| Formula | Symmetry | Case | Method | Cell volume per atom [A^3/atom] | observed |
|---|---|---|---|---|---|
| HfZrMo3Cr | R3m, no. 160 | - | WC | 17 | - |
| IrPdCuAl | F-43m, no. 216 | -1% uniaxial strain parallel to [110] | r²SCAN | 13 | - |
| Y10PN | P2/m, no. 10 | (001) in-plane biaxial strain of +1% | HISS | 30 | - |
| KRbAl2Te4 | P2/m, no. 10 | - | r2SCAN+D3(BJ) | 36 | - |
| Na2YBiTe3Se | Pm, no. 6 | - | r2SCAN+D3(BJ)-ATM | 30 | - |
| TaPt | P4/nmm, no. 129 | - | LDA | 16 | - |
| CsNa2RhCl6 | R-3, no. 148 | P = 6 GPa | r²SCAN | 23 | - |
| CsKLi2Se2 | P4mm, no. 99 | - | LDA | 25 | - |
| Ag4I3Br | I-42m | - | r²SCAN | 34 | - |
| K2ThBr6 | P-31m, no. 162 | +1% uniaxial strain parallel to [11-20] | PET-OMat-S+D3(BJ) (machine-learned potential) | 40 | - |
| Cs2GeCl5Br | I4mm | -0.8% uniaxial strain along [110] | HSE06 | 33 | - |
| Co2Al2PbSi | Imma, no. 74 | - | PBEsol | 15 | - |
| RuAl7 | Fmmm | - | PBEsol | 15 | - |
| Pt3Ag | I4/mmm, no. 139 | - | WC | 16 | Pt3Ag (Pm-3m): volume = 14.83 Å³/atom (diffraction) |
| W6RuCo | Pm-3, no. 200 | - | r²SCAN | 15 | - |
| WMo4C5 | P-6m2, no. 187 | - | optB86b-vdW | 10 | - |
| sodium niobate | P4mm, no. 99 | - | HSE06 | 12 | NaNbO3 (Pbcm): volume = 11.88 Å³/atom (diffraction) |
| Hf2CSi | P63/mmc, no. 194 | - | r²SCAN | 15 | - |
| ScCuO2 | C2/m, no. 12 | - | MS-B86bl | 13 | ScCuO2 (P63/mmc): volume = 12.79 Å³/atom (300 K, diffraction) |
| Mg2PbSe3 | C2/m, no. 12 | - | revTPSS | 23 | - |
| Y4As3Sb | Cmmm, no. 65 | - | PBEsol | 25 | - |
| LaCuSnS3 | P21/m, no. 11 | - | PET-OMAD-S (machine-learned potential) | 22 | - |
| SrBiBS4 | C2/m, no. 12 | (100) in-plane biaxial strain of -1.2% | PBEsol | 22 | - |
| WC-type zirconium monosulfide | - | - | PBEsol | 17 | ZrS (P4/nmm): volume = 19.88 Å³/atom (diffraction) |
| LiPtH | P4/mmm, no. 123 | - | PBEsol | 10 | - |
| LiCdPS4 | I-4, no. 82 | - | WC | 23 | - |
| Zn2OS | Pmmn, no. 59 | - | r2SCAN+rVV10 | 13 | - |
| Cs3Ta2NbO9 | Cmmm, no. 65 | - | HSE06 | 14 | - |
| Zn3MoO6 | R3, no. 146 | (0001) in-plane biaxial strain of -2% | PET-MAD-S 1.6 (machine-learned potential) | 10 | - |
| Ca2FeCo3Si2P2 | C2, no. 5 | (001) in-plane biaxial strain of +2.4% | HSE06 | 15 | - |
| VCu3 | Pm-3m, no. 221 | - | HSE06 | 13 | - |
| BaMgAu2V2O8 | P-3, no. 147 | - | PBEsol | 13 | - |